DFT results

When fluorite-type CoSi₂ (biaxially strained by -1.6% in the (001) plane) is calculated with PET-MAD-S 1.6 (machine-learned potential) (remark: without LO-TO splitting), the highest Γ-point phonon frequency is 337 cm⁻¹. When CrSi2 in P6422 (-2.4% uniaxial strain along [0001]) is calculated with PET-MAD-S 1.6 (machine-learned potential) (remark: without LO-TO splitting), the highest Γ-point phonon frequency is 499 cm⁻¹. When unstrained CrSi2 (P6422) is measured, the highest zone-centre phonon is 456 cm⁻¹ (single crystal, 295 K, circularly polarised Raman). We ran PBE+D4 on trigonal CaMg₂As₂ in #164 (biaxially strained by +1.6% in the (0001) plane) (remark: doubtful: the cell isn't fully relaxed; without LO-TO splitting) and found that its highest Γ-point phonon frequency is 254 cm⁻¹. When Pb5HgS3Te3 in P3m1 is calculated with PET-MAD-S 1.6 (machine-learned potential) (remark: without LO-TO splitting), the highest Γ-point phonon frequency is 249 cm⁻¹. When layered LiCoO2 in R-3m is calculated with vdW-DF-cx (remark: without LO-TO splitting), the highest Γ-point phonon frequency is 578 cm⁻¹. As measured, LiCoO2 (R-3m) has a highest zone-centre phonon of 595 cm⁻¹ (rhombohedral layered, Raman spectroscopy). We ran MACE-MPA-0 (machine-learned potential) on Lu2CoIn3 in P63/mmc (remark: without LO-TO splitting) and found that its highest Γ-point phonon frequency is 224 cm⁻¹. When wurtzite InSb in #186 is calculated with PBE+D3(BJ) (remark: without LO-TO splitting), the highest Γ-point phonon frequency is 178 cm⁻¹. In the lab, InSb (zincblende, F-43m) shows a highest zone-centre phonon of 179.6 cm⁻¹ (300 K, polarized micro-Raman). When CaB6 in Pm-3m is calculated with GGA-PBEsol (remark: without LO-TO splitting), the highest Γ-point phonon frequency is 1289 cm⁻¹. As measured, it has a highest zone-centre phonon of 1291 cm⁻¹ (13 K, Raman scattering). We ran PET-OMat-S (machine-learned potential) on InAlO3 in P63/mmc (+1% uniaxial strain along [0001]) (remark: without LO-TO splitting) and found that its highest Γ-point phonon frequency is 726 cm⁻¹. We ran MACE-MPA-0 (machine-learned potential) on Ta3Nb3In2 in Pmm2 (remark: without LO-TO splitting) and found that its highest Γ-point phonon frequency is 96 cm⁻¹. When δ′-LiAl₃ in #221 is calculated with PET-MAD-S 1.6 (machine-learned potential) (remark: without LO-TO splitting), the highest Γ-point phonon frequency is 395 cm⁻¹. We ran PET-OMat-S (machine-learned potential) on orthorhombic TiNbAl₆ in #65 (-1.5% strain along the [100] axis, no transverse cell relaxation) (remark: without LO-TO splitting) and found that its highest Γ-point phonon frequency is 397 cm⁻¹. When tetragonal SrAl₄ in #139 (+3% uniaxial strain parallel to [001]) is calculated with PET-MAD-S 1.6 (machine-learned potential) (remark: without LO-TO splitting), the highest Γ-point phonon frequency is 333 cm⁻¹. We ran GGA-PBEsol on trigonal InAuSb₂ in #156 (remark: without LO-TO splitting) and found that its highest Γ-point phonon frequency is 172 cm⁻¹. We ran GFN1-xTB (tight binding) on hexagonal BAs in #194 (biaxially strained by -3% in the (0001) plane) (remark: without LO-TO splitting) and found that its highest Γ-point phonon frequency is 1014 cm⁻¹. In experiments on unstrained BAs (zinc blende, F-43m), the highest zone-centre phonon is 698 cm⁻¹ (single crystal, 294 K, Raman spectroscopy). When hexagonal TaN in #194 (biaxially strained by -1.5% in the (0001) plane) is calculated with GGA-PBEsol (remark: without LO-TO splitting), the highest Γ-point phonon frequency is 592 cm⁻¹. When double perovskite Cs₂CuBiCl₆ in #225 is calculated with SevenNet-l3i5 (machine-learned potential) (remark: without LO-TO splitting), the highest Γ-point phonon frequency is 230 cm⁻¹. When monoclinic ordered Ge₀.₃₇₅Si₀.₆₂₅ in #8 is calculated with GFN1-xTB (tight binding) (remark: without LO-TO splitting), the highest Γ-point phonon frequency is 440 cm⁻¹. When B2AlP2As in P3m1 (+2.4% uniaxial strain along [0001], other dimensions held) is calculated with PBE+D3 (remark: without LO-TO splitting), the highest Γ-point phonon frequency is 720 cm⁻¹. When Al3PAs2 in Imm2 is calculated with GGA-PBE (remark: without LO-TO splitting), the highest Γ-point phonon frequency is 408 cm⁻¹. We ran GGA-PBEsol on CdS in P63mc (remark: without LO-TO splitting) and found that its highest Γ-point phonon frequency is 296 cm⁻¹. Experimentally, CdS (F-43m) has a highest zone-centre phonon of 246 cm⁻¹ (film, 4.1 nm, 100 K, in situ resonant Raman). We ran GGA-PBE on xenotime-type ScPO₄ (remark: without LO-TO splitting) and found that its highest Γ-point phonon frequency is 1029 cm⁻¹. We ran r2SCAN meta-GGA on trigonal Ge₂Si in #164 (remark: without LO-TO splitting) and found that its highest Γ-point phonon frequency is 406 cm⁻¹. When trigonal ordered MoS₁.₅Se₀.₅ in #156 (+0.5% uniaxial strain parallel to [112̄0]) is calculated with PBE+D3(BJ) (remark: without LO-TO splitting), the highest Γ-point phonon frequency is 460 cm⁻¹. We ran MACE-MPA-0 (machine-learned potential) on cubic Mg₃Sb₂P₄ in #215 (biaxially strained by +1.2% in the (001) plane) (remark: without LO-TO splitting) and found that its highest Γ-point phonon frequency is 256 cm⁻¹. When monoclinic ordered Hf₀.₇₅Ti₀.₂₅Se₂ in #12 is calculated with PET-MAD-S 1.6 (machine-learned potential) (remark: without LO-TO splitting), the highest Γ-point phonon frequency is 254 cm⁻¹. We ran GGA-PBE on tetragonal Tl₂CdGeTe₄ in #121 (remark: without LO-TO splitting) and found that its highest Γ-point phonon frequency is 206 cm⁻¹. When orthorhombic WVO₄ in #65 is calculated with MACE-MPA-0 (machine-learned potential) (remark: not the ground state; doubtful: it relaxed to a cell whose proportions differ from the given one's by over 8%; without LO-TO splitting), the highest Γ-point phonon frequency is 787 cm⁻¹. When cubic PbSi₅N₈ in #216 is calculated with GGA-PBEsol (remark: without LO-TO splitting), the highest Γ-point phonon frequency is 1009 cm⁻¹. We ran MACE-MPA-0 (machine-learned potential) on monoclinic PtNi₃SiGe₃ in #6 (remark: without LO-TO splitting) and found that its highest Γ-point phonon frequency is 293 cm⁻¹. We ran PET-OMat-S (machine-learned potential) on SrGaSO2 in P4/mmm (remark: without LO-TO splitting) and found that its highest Γ-point phonon frequency is 424 cm⁻¹. When chalcopyrite ZnGeAs₂ (-3% strain along the [001] axis, no transverse cell relaxation) is calculated with GGA-PBE (remark: without LO-TO splitting), the highest Γ-point phonon frequency is 267 cm⁻¹. Measurements on unstrained ZnGeAs2 (I-42d) find a highest zone-centre phonon of 276 cm⁻¹ (room-temperature micro-Raman).